DFT results

| compound | symmetry | case | theory | remark | result | expt. |
|---|---|---|---|---|---|---|
| AuCu3O8 | No. 38 | at 2 GPa | PBE+D3(BJ) | - | DOS near E_F (about ±0.4 eV) 0.574 states/eV per atom | - |
| ordered Ta1.5Nb0.5O5 | No. 6 | - | SCAN | doubtful: it includes the strain energy of another functional's geometry | heat of formation -3.00 eV/atom | - |
| Cd3SeTe2 | No. 44 | -0.75% biaxial strain in the (010) plane | HSE06@PBE | - | calculated minimum direct energy gap 1.199 eV | - |
| PtNi5 | P2/m | - | PBE | - | DOS near E_F (about ±0.2 eV) 1.667 states/eV per atom; spin polarization around the Fermi energy -74.60 %; maximum local spin moment 0.716 μ_B | - |
| Mn2CuAuIn8 | No. 89 | -1% uniaxial strain along [110] | PBE | - | total magnetic moment per atom 0.02 μB per atom | - |
| PbCaNbSnO6 | F-43m | - | SevenNet-0 (machine-learned potential) | without LO-TO splitting | highest phonon wavenumber at q = 0 (without LO–TO splitting) 755 cm^-1 | - |
| TiPtSi | Pnma | on the lattice of ZrPtSi | PBEsol | - | average nearest-neighbour interatomic distance 2.548 Å; avg. NN distance at the Ti site (15 neighbors) 3.036 Å | - |
| rhombohedral BiAlO3 | No. 161 | -3% biaxial strain in the (0001) plane | r2SCAN | - | calculated minimum direct energy gap 3.397 eV | - |
| ZrTi7Si8 | Pmmm | +1% uniaxial strain along [100] | MACE-MPA-0 (machine-learned potential) | - | V/N 15.0 Å³/atom | - |
| orthorhombic calcium chloride | No. 58 | - | r2SCAN | - | V/N 28.1 Å³/atom | volume = 28.09 Å³/atom (diffraction) |
| InSb (indium antimonide) | - | +3% biaxial strain in the (001) plane | r2SCAN | doubtful: differences from other cells or methods may come from unequal k-meshes, smearings or other settings; without LO-TO splitting | highest phonon wavenumber at q = 0 (without LO–TO splitting) 168 cm^-1 | unstrained InSb (zinc blende, F-43m): highest zone-centre phonon = 180 cm⁻¹ (Raman spectroscopy) |
| Sn2SiC | No. 8 | - | r2SCAN | - | DOS near E_F (about ±0.2 eV) 0.146 states/eV per atom | - |
| ZnSiN2 (zinc silicon nitride) | No. 187 | - | PET-OMAD-S (machine-learned potential) | - | elastic stiffness constant C44 134.6 GPa | - |
| ReSSe | No. 160 | - | PBE+D3(BJ) | - | heat of formation -0.25 eV/atom | - |
| CuC2N2S2 | No. 2 | -1% biaxial strain in the (010) plane | vdW-DF-cx | - | DOS near E_F (about ±0.2 eV) 0.303 states/eV per atom; strain energy 0.351 meV atom⁻¹; half-trace of the in-plane stress tensor (compression negative) -0.284 GPa | - |
| Li4HgGeO4 | C2/m | - | SevenNet-0 (machine-learned potential) | - | bulk modulus B 69 GPa | - |
| NiSi2 | Fm-3m | at 8 GPa | LDA | - | calculated electronic band gap 0.00 eV | - |
| ordered MgZr0.5Ti0.5O3 | No. 107 | - | r2SCAN | - | electron effective mass m* 0.53 mₑ | - |
| Co2AgPd | No. 10 | +0.5% uniaxial strain along [001] | PBEsol | - | V/N 13.2 Å³/atom | - |
| Bi3SbSeTe5 | No. 6 | -1.6% uniaxial strain along [100] | PBE+D3(BJ) | doubtful: the gap is so narrow that the bands may be inverted | directionally averaged hole effective mass (harmonic mean) 0.089 mₑ | - |
| ScGe2SbSe5 | No. 156 | - | GW (G₀W₀@PBE) | - | calculated electronic band gap 0.90 eV | - |
| SnWO5 | No. 31 | - | PBEsol | doubtful | directionally averaged hole effective mass (harmonic mean) 2.343 mₑ | - |
| TaC | F-43m | - | PBEsol | - | DOS near E_F (about ±0.2 eV) 0.360 states/eV per atom; Fermi velocity averaged over the Fermi surface 6.942 10⁵ m/s; Hill shear modulus 83.21 GPa; Young's modulus (Voigt–Reuss–Hill average) 223.6 GPa; elastic stiffness constant C11 340.1 GPa; elastic stiffness constant C12 187.4 GPa | TaC (Fm-3m): shear modulus = 221 GPa, Young's modulus = 560 GPa |
| Li13Ge5 | P-3m1 | on the lattice of Li13Sn5 | r2SCAN+SOC | - | DOS near E_F (about ±0.4 eV) 0.180 states/eV per atom | - |